Computed values

Task: estimate the r2SCAN result for a neutral missing phosphorus atom in Ga2Al2SbPAs2 in Fmm2, #42 (32-atom supercell).
Answer: cell spin magnetic moment 0.926 μ_B and maximum local spin moment 0.054 μ_B

Task: estimate the HSE06 result for 1T-HfS2 in P-3m1.
Answer: calculated smallest valence-to-conduction band gap at the same k-point 2.682 eV

Q: What does r2SCAN+rVV10 give for a neutral Ga vacancy (site 2 of 2) in Sc3Ga2AlN6 in Cm (36-atom cell)?
A: The calculated width of the largest electronic gap close to E_F is 1.664 eV and the calculated gap between the highest occupied and lowest unoccupied levels is 0.277 eV.

Task: estimate the AM05 result for AlB2 in P6/mmm (remark: doubtful: it includes the strain energy of another functional's geometry).
Answer: formation energy from the elements -0.07 eV/atom
As measured, AlB2 (P6/mmm) has a formation enthalpy of -67 kJ/mol (hexagonal).

Task: estimate the LDA result for AgHF2 in R-3m, #166.
Answer: calculated width of the largest electronic gap close to E_F 1.115 eV and calculated gap between the highest occupied and lowest unoccupied levels 1.115 eV

Q: What does PBEsol give for tetragonal LaC2?
A: The mean density of states in a window of roughly ±0.4 eV centred on E_F is 0.326 states/eV per atom.

Task: estimate the PBEsol result for Na2Li2TeSe in R3m, #160.
Answer: lattice parameter a 4.722 Å and c-axis length 23.04 Å

Task: estimate the r2SCAN result for MoAlGe in P3212.
Answer: atomic volume 14.9 Å3/atom

Task: estimate the MACE-MPA-0 (machine-learned potential) result for SnSi7Ge7C in R3m, #160.
Answer: atomic volume 21.0 Å3/atom

Q: What does LDA give for FeSe (iron selenide) in P4/nmm, #129 (remark: doubtful)?
A: The mean density of states in a window of roughly ±0.2 eV centred on E_F is 0.757 states/eV per atom and the Fermi velocity averaged over the Fermi surface is 2.548 10⁵ m/s.

Task: estimate the PET-OMat-S (machine-learned potential) result for rocksalt SrSe in Fm-3m, #225.
Answer: formation energy from the elements -2.06 eV/atom
Experimentally, SrSe (Fm-3m) has a formation enthalpy of -385.8 kJ/mol (298 K).

Q: What does r2SCAN+rVV10 give for alpha-Ga2O3(0001) surface in R-3c, #167 (6.7 Å slab)?
A: The ionisation energy is 7.28 eV.

Task: estimate the PBE result for a neutral missing ruthenium atom in RuAl intermetallic in R-3m, #166 (32-atom supercell at -1.5% (111) epitaxial strain).
Answer: mean density of states in a window of roughly ±0.4 eV centred on E_F 0.699 states/eV per atom

Task: estimate the r2SCAN result for the (001) surface of RuTe2 (ruthenium telluride) in Pa-3, #205 (12.8 Å slab).
Answer: surface energy per unit area 0.89 J m⁻²

Q: What does MACE-MPA-0 (machine-learned potential) give for La substituting for Ba in BaMn2As2 in I4/mmm (1 in 5)?
A: The ΔE_sub is -0.40 eV.

Q: What does PBEsol give for Ta2Nb3CN4(110) surface in I4/mmm, #139 (8.8 Å slab)?
A: The mean density of states in a window of roughly ±0.2 eV centred on E_F is 0.475 states/eV per atom.

Task: estimate the PBE+D3(BJ) result for a substitutional fluorine impurity at the oxygen site in Cu2O (copper oxide) in Pn-3m, #224 (on 1 of 8 sublattice sites).
Answer: ΔE_sub 1.22 eV

Q: What does vdW-DF-cx give for a neutral arsenic self-interstitial in CdAs2 (cadmium arsenide) in I4122, #98 (24-site supercell, μ_As at the As-rich limit) (remark: doubtful: it includes the strain energy of another functional's geometry)?
A: The defect formation enthalpy ΔH_f is 1.54 eV.

Q: What does PBEsol give for the (110) surface of alpha-WB in I41/amd (6.6 Å film)?
A: The mean density of states in a window of roughly ±0.4 eV centred on E_F is 0.438 states/eV per atom.

Q: What does SevenNet-0+D3(BJ) (machine-learned potential) give for a sheet of Sb2S3 in C2/m (2 layers)?
A: The cleavage energy E_cl is 0.38 J m⁻².

Task: estimate the PBE+D3(BJ) result for a substitutional bismuth impurity at the selenium site (site 1 of 3) in NbWSSe3 in P3m1, #156 (on 1 of 12 sublattice sites).
Answer: mean density of states in a window of roughly ±0.4 eV centred on E_F 0.322 states/eV per atom

Task: estimate the optB88-vdW result for a two-dimensional structure of WMoSe4 (tungsten molybdenum selenide) in Cm, #8 (1L).
Answer: ionisation energy 5.46 eV

Task: estimate the r2SCAN+rVV10 result for a neutral lithium interstitial in Ga3PAsSb in P3m1, #156 (24-atom supercell, elemental reference states) (remark: doubtful: it includes the strain energy of another functional's geometry).
Answer: defect formation enthalpy ΔH_f 0.42 eV

Task: estimate the PBEsol result for Zr2NbCN2 in Imm2, #44.
Answer: atomic volume 11.6 Å3/atom

Task: estimate the PBE+D3 result for SnGe5N8 in R-3m, #166.
Answer: calculated width of the largest electronic gap close to E_F 1.614 eV and calculated gap between the highest occupied and lowest unoccupied levels 1.614 eV

Task: estimate the PET-OMat-S (machine-learned potential) result for Ga5P2As3(11-20) surface in R3m, #160 (8.0 Å slab).
Answer: surface energy per unit area 0.59 J m⁻²

Task: estimate the r2SCAN result for SnGe2N4 in P21/m, #11.
Answer: incompressibility 171 GPa

Task: estimate the PBE result for ZnSiN2 in R3m.
Answer: incompressibility 170 GPa

Q: What does PBEsol give for Ga substituting for Zn in LiNbO3-type ZnTiO3 in R3c (1 in 8) (remark: doubtful)?
A: The cell spin magnetic moment is 0.001 μ_B and the maximum local spin moment is 0.000 μ_B.

Q: What does HSE06@PBE give for a two-dimensional structure of GaTe (gallium telluride) in R3m, #160 (layer count 2)?
A: The calculated smallest valence-to-conduction band gap at the same k-point is 1.901 eV.
In experiments on GaTe (P63/mmc), the smallest direct gap is 1.45 eV (film, optical transmission).

Q: What does rev-vdW-DF2 give for a sheet of 1T-TiSe2 in P-3m1 (3 layers)?
A: The workfunction is 5.55 eV.

Q: What does PBE+D3(BJ) give for Hf2Sn2Se3S5 in Cm, #8?
A: The mean spacing of neighbouring layers is 5.872 Å.